Simulation summary

| Formula | Symmetry | System | measured | Functional | Remark | Result |
|---|---|---|---|---|---|---|
| As₂GaIn | Aem2 | - | - | MACE-MPA-0 (machine-learned potential) | - | formation energy per atom -0.3 eV atom⁻¹ |
| GeIn | Pm-3m | - | - | DFT-PBE | - | density of states within about 0.2 eV of the Fermi energy 0.507 states/eV per atom; average v_F 11.97 10⁵ m/s; c11 42.33 GPa; c12 50.07 GPa; c44 9.37 GPa |
| CdIn | P-6m2 | - | - | PET-OMAD-S (machine-learned potential) | - | formation energy per atom 0.0 eV atom⁻¹ |
| Cr₂MgO₄ | I4₁/amd | biaxial ε_∥ = +2%, (001) plane | unstrained Cr2MgO4 (I41/amd): volume 10.31 Å³/atom (diffraction) | DFT-PBEsol | - | atomic volume 10 Å³/atom |
| rhombohedral perovskite KNbO₃ | - | external pressure of 6 GPa | KNbO3 (Amm2) at ambient pressure: electronic permittivity 4.69, refractive index 2.2 (single crystal, at 633 nm); KNbO3 (orthorhombic, Amm2) at ambient pressure: size of the birefringence 0.1789 (single crystal, at 532 nm) | DFT-r2SCAN | - | minimum optical phonon frequency ω_min at the Γ point (imaginary modes negative) 173.1 cm⁻¹; ε_∞ (isotropic average) 5.144; polarization-averaged long-wavelength refractive index 2.268; Δn (n_e − n_o) -0.064 |
| CoNiPt₂Si₄ | Pm | - | - | DFT-PBEsol | - | density of states within about 0.2 eV of the Fermi energy 0.266 states/eV per atom |
| CMg₂OSr | P3m1 | biaxial ε_∥ = -1.6%, (10-10) plane | - | DFT-PBEsol | - | E_strain 3.678 meV per atom; average in-plane stress (tensile positive) -2.398 GPa |
| Al₂InNi | P2/m | biaxial ε_∥ = -1.2%, (001) plane | - | DFT-PBE | - | a 5.226 Å; unit-cell parameter b 3.003 Å; unit-cell edge length c 8.694 Å; density 5.649 g/cm^3; mean NN distance 2.635 Å; shortest In–neighbor distance in the first coordination shell 2.606 Å |
| K₆O₇Si₂ | P2₁/c | +2.4% [010] uniaxial strain, lateral dimensions fixed | - | DFT (LDA) | doubtful | harmonic average of the effective mass of holes over crystal directions 8.297 m₀ |
| RhO2 | P42/mnm | on the lattice of RuO2 | - | DFT-PBEsol | - | c-axis resistivity–mean free path product 11.70 10⁻¹⁶ Ω m² |
| AsCaNbO₆ | P312 | - | - | DFT-PBE | - | Hill shear modulus 47.58 GPa; Young's modulus E in the Hill approximation 123.9 GPa; c11 238.8 GPa; c12 122.7 GPa; c13 51.15 GPa |
| Al₂GaN₄Sc | P3m1 | - | - | PET-MAD-S 1.6 (machine-learned potential) | - | atomic volume 12 Å³/atom |
| C₃Si₂Sn | Imm2 | - | - | DFT-r2SCAN | doubtful: it includes the strain energy of another functional's geometry | formation energy per atom 0.1 eV atom⁻¹ |
| PtSSe | C2/m | ε_[001] = -0.5%, uniaxial | - | PBE+D3(BJ) | doubtful | density of states within about 0.2 eV of the Fermi energy 0.136 states/eV per atom |
| P | Cmce | biaxial ε_∥ = -0.5%, (010) plane | unstrained P (orthorhombic A17 black phosphorus, Cmce): highest zone-centre phonon 467 cm⁻¹ (Raman) | PBE+D3(BJ) | without LO-TO splitting | highest phonon wavenumber at q = 0 (without LO–TO splitting) 466 cm⁻¹ |
| Cd₁₃Fe | C2/m | - | - | PET-OMat-S (machine-learned potential) | - | Hill shear modulus 11.23 GPa; Young's modulus E in the Hill approximation 31.21 GPa; Poisson's ratio (Hill) 0.390; speed of sound (longitudinal, polycrystalline) 2.745 km s⁻¹; S-wave velocity of the polycrystalline material 1.166 km s⁻¹; elastic Debye temperature θ_D 140.5 K |
| Hf2WNbO8 | Cmmm | - | - | PET-OMat-S (machine-learned potential) | without LO-TO splitting | highest phonon wavenumber at q = 0 (without LO–TO splitting) 771 cm⁻¹ |
| MgS₂Sn | P4mm | - | - | DFT (LDA) | - | atomic volume 23 Å³/atom |
| W3MoS2Se6 | Pm | +1.5% uniaxial strain along [010] | - | GFN1-xTB (tight binding) | doubtful | effective mass of electrons 0.83 m₀ |
| GeSn | P3m1 | - | - | GFN1-xTB (tight binding) | - | atomic volume 29 Å³/atom |
| Ge₇Si₅ | P3m1 | biaxial ε_∥ = -3%, (10-10) plane | - | PET-OMAD-S (machine-learned potential) | - | atomic volume 21 Å³/atom |
| FeMgO₂ | R-3m | - | - | HSE03 | - | net magnetization 1.0 μ_B/atom |
| Hf₂N₃V | Immm | ferromagnetic (001) planes stacked antiferromagnetically | - | DFT-PBEsol | - | atomic volume 11 Å³/atom |
| AgAu₇ | Pmmm | - | - | DFT-r2SCAN | - | theoretical electronic band gap 0.0 eV |
| O₂Si | P2₁2₁2₁ | - | O2Si (amorphous, fused silica): band gap 9.0 eV (298 K) | HSE06@PBE | - | theoretical electronic band gap 7.4 eV |
| MnPd | P4/mmm | fixed NiMn cell | - | DFT-PBE | - | net magnetization 2.1 μ_B/atom |
| RuTe2 | Pa-3 | +3% biaxial strain in the (001) plane, other dimensions held | - | DFT-r2SCAN | - | E_strain 35.39 meV per atom; average in-plane stress (tensile positive) 7.834 GPa |
| Al₃N₄Sc | Pm-3m | +3% [110] uniaxial strain, lateral dimensions fixed | - | PET-MAD-S 1.6 (machine-learned potential) | - | E_strain 13.08 meV per atom; σ_uniaxial (tensile > 0) 14.89 GPa |
| MnTe | Fm-3m | ferromagnetic (111) planes stacked antiferromagnetically | MnTe (NiAs type, P63/mmc): ordered moment 5 μB (for Mn) | TPSS | - | largest local spin magnetic moment μ_spin 4.044 Bohr magnetons |
| P₂Pd₃S₈ | P-3m1 | -1.5% biaxial (0001) strain at constant perpendicular cell length | unstrained P2Pd3S8 (P-3m1): optical gap 2.2 eV (approximate value) | PBE0@PBE | - | theoretical electronic band gap 3.2 eV |
| Hf₃O₈Zr | P-1 | - | - | DFT-r2SCAN | - | density 9.370 g/cm^3; mean NN distance 2.059 Å; a 6.322 Å; unit-cell parameter b 6.323 Å; unit-cell edge length c 7.166 Å |
| O₄TaY | P-4m2 | - | O4TaY (M' monoclinic, P2/c): formation enthalpy -2067 kJ/mol, or -3.571 eV/atom (powder, 298 K, oxide melt solution calorimetry with literature oxide enthalpies) | RPBE | doubtful: it includes the strain energy of another functional's geometry | formation energy per atom -2.8 eV atom⁻¹ |